Computed values

Task: estimate the r2SCAN result for the (0001) facet of K3P (potassium phosphide) (P6_3/mmc) (5.1 Å film) (remark: doubtful: it includes the strain energy of another functional's geometry).
Answer: surface energy γ 0.24 J/m^2

Task: estimate the PBEsol result for NiPtCd2Al8 (P2/m).
Answer: average distance from Pt to its 8 nearest neighbors 2.545 Å and average distance from Ni to its 8 nearest neighbors 2.450 Å

Q: What does PBE+D3(BJ) give for a nanosheet of GaSe (gallium selenide)?
A: The ionization energy is 5.86 eV.

Q: What does PBE give for rock-salt yttrium nitride?
A: The lattice parameter along the a axis is 4.905 Å, the mass density is 5.794 g cm⁻³, the average nearest-neighbour interatomic distance is 2.452 Å and the average distance from N to its 6 nearest neighbors is 2.452 Å.
Measurements on it find a = 4.894 Å (powder) and a density of 5.89 g/cm³ (X-ray density).

Q: What does r2SCAN give for Ta3CN2 (Amm2)?
A: The E_f is -1.05 eV per atom.

Task: estimate the PW91 result for HfSeTe (P3m1) (remark: doubtful: it includes the strain energy of another functional's geometry).
Answer: E_f -1.08 eV per atom

Task: estimate the r2SCAN result for a slab cut parallel to the (001) plane of Ta3N5 (tantalum(V) nitride) (about 10 Å thick, with Sb for the outermost Ta).
Answer: ionization energy 5.20 eV

Q: What does HSE06@PBE give for 2H-aluminum nitride(11-20) (7.8 Å film)?
A: The theoretical Eg is 4.01 eV.
As measured, bulk AlN (wurtzite, P63mc) has a band gap of 6.02 eV (298 K).

Task: estimate the PBE result for Cs2Pt3S2Se2 (Fmm2).
Answer: harmonic mean of the directional hole effective masses 1.094 m_0

Task: estimate the PBE result for Sc2Pt3Si2(010) (Pbam) (13.0 Å film) (remark: doubtful: it includes the strain energy of another functional's geometry).
Answer: surface energy γ 1.90 J/m^2

Q: What does HSE06 give for ZnSiCS (R3m)?
A: The theoretical direct gap Eg,dir is 3.053 eV.

Task: estimate the AM05 result for a Sb_Mo center in Mo3InSe3 (P6_3/m) (1 in 12) (remark: doubtful: it includes the strain energy of another functional's geometry).
Answer: ΔE_sub 2.69 eV

Task: estimate the PBEsol result for scheelite-type lead molybdate.
Answer: lattice parameter along the a axis 5.429 Å, c lattice constant 11.96 Å, mass density 6.917 g cm⁻³, average nearest-neighbour interatomic distance 1.915 Å and average distance from Mo to its 4 nearest neighbors 1.780 Å
In experiments on it, a = 5.431, c = 12.107 Å (scheelite type) and the density is 6.92 g/cm³ (293 K).

Q: What does PBE+D3(BJ) give for a sheet of BeSiCTe (R3m) (1 layer) (remark: doubtful)?
A: The work function φ is 4.68 eV.

Q: What does PBE give for Rb2CaSnCl6 (R3)?
A: The lattice parameter along the a axis is 7.775 Å and the c lattice constant is 18.77 Å.

Q: What does PBE give for Ti2NbN3(001) (I4/mmm) (19.2 Å film) (remark: doubtful: it includes the strain energy of another functional's geometry)?
A: The surface energy γ is 1.25 J/m^2.